DFT results

- SnZnSSe (P3m1), +1% biaxial strain in the (0001) plane: GW (G0W0@PBEsol) calculated band gap 1.5 eV
- A15 V3Sn (Pm-3n), -1% biaxial strain in the (111) plane: HSE06 volume 15 Å³/atom; vs experiment: unstrained V3Sn (Pm-3n): volume = 15.39 Å³/atom (diffraction)
- AgInSeTe (R3m), -2.4% biaxial strain in the (0001) plane: TM (remark: doubtful) mean Fermi velocity 3.252 10⁵ m/s
- monoclinic Sr2Zr3O8 (C2/m): LDA (remark: doubtful: it includes the strain energy of another functional's geometry) energy of formation -3.8 eV/atom
- monoclinic Hf2TaW6 (C2/m): HSE06 volume 17 Å³/atom
- Ca4P2ClI (R-3m): HSE06 calculated band gap 2.4 eV
- triclinic C8H8N18O8 (P-1): HSE06+D3 volume 10 Å³/atom; vs experiment: volume = 10.31 Å³/atom (85 K, diffraction)
- cubic HfMnIrRh (F-43m): PBEsol elastic constant C12 189.5 GPa, elastic constant C44 111.5 GPa, largest spin moment on one atom 3.780 μB, Poisson's ratio (Hill average) 0.353, longitudinal speed of sound in a polycrystal 4.603 km/s, transverse speed of sound in a polycrystal 2.194 km/s
- tetragonal K2NiCl5 (I4mm), using the Rb2NiCl5 cell parameters: mBJ net moment 0.1 μB/atom
- hexagonal vanadium digermanide (P6_222), +2% (0001) biaxial strain: r²SCAN lattice constant a 4.872 Å, lattice constant c 6.516 Å, density 7.296 g/cm³, mean distance to the nearest neighbour 2.587 Å, shortest distance from Ge to its first shell of neighbours 2.586 Å, longest distance from Ge to its first shell of neighbours 2.816 Å; vs experiment: VGe2 (C40 (CrSi2 type), P6222): a = 4.806, c = 6.634 Å (metastable, synthesized at high pressure, X-ray powder diffraction)
- tetragonal SnHg4S2Te3 (I4mm): PBEsol density of states within about 0.2 eV of the Fermi level 0.383 states/eV per atom
- rhombohedral CAtN (R3m): HISS+SOC calculated smallest direct gap 4.680 eV, hole mass (harmonic mean over directions) 0.817 m_e
- K2TiN2 (P-3m1): LDA elastic constant C33 38.15 GPa, elastic constant C44 0.42 GPa, Poisson's ratio (Hill average) 0.321
- monoclinic In5BAs6 (Pm): PBEsol shear modulus (Hill average) 16.15 GPa, Young's modulus (Hill average) 44.53 GPa, Poisson's ratio (Hill average) 0.379, Vickers hardness (empirical estimate) 2.438 GPa, longitudinal speed of sound in a polycrystal 3.824 km/s, transverse speed of sound in a polycrystal 1.689 km/s
- tetragonal Y4ScP5 (I4/m): PET-OMat-S (machine-learned potential) bulk modulus 84 GPa
- cubic HfZrPtCo (F-43m): MS0 energy of formation -0.8 eV/atom
- orthorhombic Cu2Ge (Pnma): WC calculated band gap 0.0 eV
- monoclinic C5H4Br2OS2 (C2/c), P = 2 GPa: vdW-DF-cx hole mass (harmonic mean over directions) 0.884 m_e
- monoclinic ordered K0.4Na0.6Br (C2/m): RS-DDH calculated smallest direct gap 6.915 eV
- TaWSSe3 (P-3m1): r²SCAN+D3(BJ) volume 21 Å³/atom
- tetragonal FeCo8 (I4/mmm): MEAM (force field) volume 11 Å³/atom
- monoclinic Au8InSn2 (C2/m), -0.75% (001) biaxial strain: PBEsol longest distance from Au to its first shell of neighbours 3.193 Å, strain normal to the (001) plane 1.480 %
- rhombohedral TlGa3Al3Sb7 (R3m): r²SCAN energy of formation -0.2 eV/atom
- ZrPt2Se3Te3 (P31m): r²SCAN+D3(BJ) energy of formation -0.6 eV/atom